AlAsLi (P-3m1, #164) was studied in DD-r2SCANH with spin-orbit coupling, where its calculated E_gap equals 0.87 eV.

a (10-10)-oriented Ba3InO9Ru2 surface (P63/mmc, #194) was studied in r2SCAN, where its specific surface energy equals 0.95 J/m2.

La6O12Re (R-3, #148) was studied in r2SCAN (remark: the magnetic order is undecided), where its largest local moment equals 0.45 μB, its saturation magnetization equals 0.04 T and its magnetic energy difference ΔE = E_other − E_FM (lowest-energy other order) equals 0.0 meV per magnetic atom.

Cr5S8 (C2/m, #12) was studied in r2SCAN, where its mean specific surface energy of the Wulff polyhedron equals 0.49 J/m2, its area fraction of the dominant facet family in the Wulff shape equals 41 %, its flatness of the equilibrium crystal habit equals 1.3, its elongation of the Wulff polyhedron equals 1.46, its degree of sphericity of the equilibrium crystal habit equals 0.84 and its energy of formation of a 5 nm nanocrystal equals -0.875 eV per atom.

Within HSE06+D3, AlLuTe3 (R3m, #160) is found to have an average volume per atom of 30.4 Å³/atom.

Within r2SCAN+D4, ThTe2 (P-62m) is found to have a ρ of 8.59 g/cm^3, a decomposition energy ΔE_d (compound minus competing phases) of -42 meV/atom and a N(E_F) of 0.04 per eV per atom.

Within r2SCAN+rVV10, a (10-10)-oriented AlCaSbTe surface (P63mc, #186) is found to have a VBM depth below vacuum of 4.97 eV.

Within r2SCAN, Cd3P2Se2Sn (P-4m2, #115) is found to have a bulk modulus K of 58 GPa.

a (110)-oriented Ge2InLa2 surface (P4/mbm, #127) was studied in r2SCAN+rVV10, where its electron work function equals 3.29 eV.

Within HSE06+D3, ordered In0.25Al0.75Sb (P-43m, #215) is found to have an E_form of -0.16 eV per atom.

Within G0W0 with spin-orbit coupling, LiBiSe2 (Fd-3m) is found to have a calculated E_gap of 1.55 eV.

The (0001) surface of V4Zn2C3 (P-3m1) was studied in r2SCAN, where its specific surface energy equals 0.86 J/m2.

α-AlF3 was studied in r2SCAN, where its bulk modulus K equals 47 GPa. Experiment gives it a bulk modulus of 53.06 GPa (powder, 295 K, diamond-anvil X-ray diffraction).

The (101) surface of LiLa2AgO4 (P4/mmm) was studied in r2SCAN (remark: may be polar), where its specific surface energy equals 0.73 J/m2.

Within r2SCAN, Hf2Pt2Ru4Zr3 (I4/mmm, #139) is found to have a ρ of 12.45 g/cm^3, a decomposition energy ΔE_d (compound minus competing phases) of 43 meV/atom, a cohesive energy E_c of 6.88 eV per atom and a N(E_F) of 0.30 per eV per atom.

YNi7O12 (Im-3) was studied in r2SCAN, where its largest local moment equals 0.92 μB, its saturation magnetization equals 0.45 T, its absolute value of the spin polarization at E_F equals 78 % and its magnetic energy difference ΔE = E_other − E_FM (lowest-energy other order) equals 7 meV per magnetic atom.

Within PBEsol, a (100)-oriented BCa2Pd6 surface (Fm-3m, #225) is found to have a specific surface energy of 1.59 J/m2.

Within r2SCAN, CMoTa (P-3m1, #164) is found to have an average volume per atom of 13.1 Å³/atom.

AcBaNO3Si (P21/c, #14) was studied in r2SCAN, where its magnetization M equals 0.00 Bohr magnetons per atom.

Within r2SCAN, a (12-38)-oriented Nb5Os2W surface (R-3m, #166) is found to have an electron work function of 3.92 eV.

Within r2SCAN+rVV10, cubic perovskite BaO3Ti is found to have a magnetization M of 0.00 Bohr magnetons per atom.

Within DD-r2SCANH with spin-orbit coupling, Nb7Mo4ReO32 (P1) is found to have a calculated E_gap of 1.40 eV.

Ac4PoTe5 (Pmc21, #26) was studied in r2SCAN+rVV10, where its bulk modulus K equals 47 GPa.

INdO (P4/nmm, #129) was studied in r2SCAN+rVV10, where its E_form equals -2.99 eV per atom.

Within r2SCAN, AuCu3N8P4 (P-4, #81) is found to have a shear modulus μ of 89 GPa and an E of 233 GPa.

Within a learned potential, on slabs that it relaxed and DFT didn't, As4W5 (I4/m, #87) is found to have a weighted surface energy ⟨γ⟩ from the Wulff construction (slabs optimised with an ML potential, not with DFT) of 1.58 J/m2, a percentage area of the dominant form in the equilibrium habit, from slabs optimised with a machine-learned interatomic potential and not DFT of 50 %, a flatness of the Wulff construction from slabs optimized with a machine-learned interatomic potential and not with DFT of 1, an elongation of the Wulff polyhedron based on surface slabs relaxed by a machine-learned force field instead of DFT of 1.21 and a sphericity of the equilibrium crystal shape from slabs relaxed with a machine-learning potential rather than DFT of 0.91.

Within r2SCAN, a (112)-oriented NbNiSi surface (Pnma, #62) (NM calculation) is found to have an electron work function of 4.59 eV.

Within r2SCAN, a (010)-oriented Ge3O16Ti3Zn4 surface (P-1, #2) (remark: perhaps lowered by a distortion) is found to have a specific surface energy of 1.20 J/m2.

Within HSE06 with spin-orbit coupling, AgLi2Sb (Cmcm, #63) is found to have a calculated E_gap of 0.58 eV.

Within r2SCAN, the (331) surface of AcSn3 (Pm-3m) is found to have a specific surface energy of 0.58 J/m2.

Within HSE06, As16Ge8PbZn7 (P1, #1) is found to have a calculated E_gap of 0.30 eV.

Within r2SCAN+rVV10, MgZn3Ga2Sb2N8 (P1) is found to have an E_form of -0.32 eV per atom.